Calculated properties

Task: estimate the MGGAC result for a (1 1 0) slab of tetragonal NbMo₈ (I4/mmm) (20.0 Å thick layer).
Answer: work function 4.66 eV

Q: What does LDA give for a (1 0 0) slab of tetragonal YZnGa₃ (I4mm) (8.3 Å thick layer)?
A: The work function is 4.40 eV.

Q: What does LDA give for the (11-20) surface of Ni2Cu4Al (R3m) (6.4 Å film)?
A: The work function is 4.56 eV.

Task: estimate the HSE06 result for a (1 1 0) slab of tetragonal Sc₂TiAs₃ (I4/mmm) (10.6 Å thick layer) (remark: doubtful).
Answer: work function 3.86 eV

Q: What does PBEsol give for a (0 1 0) slab of monoclinic Ta₂Nb₇ (C2/m) (4.6 Å thick layer)?
A: The work function is 4.55 eV.

Q: What does rev-vdW-DF2 give for a sheet of monoclinic RhMnSe₄ (P2/m) (1L nanosheet)?
A: The work function is 5.48 eV.

Q: What does GAM give for Si substituting for As in a sheet of AsP (1 in 24)?
A: The work function is 4.89 eV.

Task: estimate the PBEsol result for a (1 1 0) slab of monoclinic Au (gold) (C2/m) (9.9 Å thick layer) (remark: doubtful).
Answer: work function 5.35 eV
Experimentally, Au (fcc, Fm-3m) has a work function of 5.37 eV ((110) face).